1. CoPt3O6 in Cmmm, orthorhombic, at 8 GPa: r2SCAN+rVV10 (remark: not the ground state) V/N 10.7 Å^3/atom
2. HCl in Cmc21, orthorhombic, at 1 GPa: HSE06+D3 V/N 17.9 Å^3/atom [experiment: HCl (Cmc21) at ambient pressure: volume 19.77 Å³/atom (diffraction)]